{"compound": "Sr-Cu-Sn compound SrCuSn2", "space_group": "Cmcm, No. 63", "system": "(001)-oriented surface, film 4.5 angstroms in thickness", "method": "SOGGA", "calculated bandgap [eV]": 0.0}
{"compound": "ZnInAsTe (11-20)", "space_group": "R3m, No. 160", "system": "film 8.6 angstroms in thickness", "method": "r²SCAN", "electron affinity [eV]": 3.9}
{"compound": "Na3Ba3As2Bi", "system": "(10-10) thin film, around 7 Å in thickness, indices relative to the ordered structure's axes", "method": "optB88-vdW", "electron affinity [eV]": 2.3}
{"compound": "sodium actinium lead sulfide NaAcPb2S4", "space_group": "I4/mmm, No. 139", "method": "GGA-PBEsol", "electron band mass [m₀]": 0.16}
{"compound": "PtGeTe", "space_group": "P213", "system": "(001) surface, 15.6 Å film", "method": "GGA-PBEsol", "calculated bandgap [eV]": 0.0}
{"compound": "zirconium trisulfide", "space_group": "P2_1/m, No. 11", "experimental value": "optical gap = 2.0 eV (rounded literature value)", "method": "HSE06+D3(BJ)", "calculated width of the largest electronic gap close to E_F [eV]": 1.885, "calculated occupied-unoccupied gap [eV]": 1.885}
{"compound": "rock-salt gallium(III) nitride", "space_group": "Fm-3m, No. 225", "system": "Ru at the Ga position, 1 out of 16", "method": "r²SCAN", "net spin magnetic moment per cell [μ_B]": 1.014, "maximum site-projected spin moment [μ_B]": 0.664}
{"compound": "yttrium scandate", "space_group": "R-3, No. 148", "experimental value": "YScO3 (phase not stated): band gap = 5.8 eV (film, co-sputtered on Ge)", "method": "AM05", "calculated bandgap [eV]": 4.4}